Simulation summary

KAlSe2O8 (#164), at 8 GPa / DFT (PBEsol) / atomic volume: 13 A^3/atom
titanium molybdenum tungsten oxide (TiMoWO9) (#99) / HISS / atomic volume: 14 A^3/atom
Hf4Fe3Ir intermetallic (#123) / MACE-MPA-0 (machine-learned potential) / atomic volume: 16 A^3/atom
VPtSe2Te2 (#164) / rVV10 / atomic volume: 24 A^3/atom
CoPt2Cu2 intermetallic (#164), -1.2% uniaxial strain along [0001] / PET-OMat-S (machine-learned potential) / atomic volume: 13 A^3/atom
AgMg5 (I4/mcm) / DFT (PBEsol) / atomic volume: 22 A^3/atom
TiAu4 (I4/m), -3% uniaxial strain along [110] / r2SCAN meta-GGA / atomic volume: 17 A^3/atom
C12H4I4O2S4 (P-1), +0.5% biaxial strain in the (100) plane / r2SCAN+rVV10+SOC / atomic volume: 17 A^3/atom [expt.: unstrained C12H4I4O2S4 (P-1): volume = 17.76 Å³/atom (300 K, diffraction)]
potassium sodium manganese hydride (KNaMnH6) (#129) / PET-OMat-S (machine-learned potential) / atomic volume: 13 A^3/atom
PdAuGa2 (P4/mmm) / HSE06 hybrid DFT / atomic volume: 16 A^3/atom
Cd5HgSe4Te2 (#156) / PET-OMat-S+D3(BJ) (machine-learned potential) / atomic volume: 31 A^3/atom
CSe2 (#136), at 2 GPa / rVV10 / atomic volume: 25 A^3/atom
strontium lanthanum tin oxide (SrLa2SnO6) (#148) / SCAN / atomic volume: 16 A^3/atom
Mg2Cd2S2TeSe (#6) / r2SCAN meta-GGA / atomic volume: 27 A^3/atom
stannite-type Cu2HgGeS4 / HSE12+SOC / atomic volume: 20 A^3/atom [expt.: volume = 19.84 Å³/atom (diffraction)]
rubidium yttrium indium bromide (RbYIn2Br6) (#146), +0.8% biaxial strain in the (10-10) plane / r2SCAN meta-GGA / atomic volume: 40 A^3/atom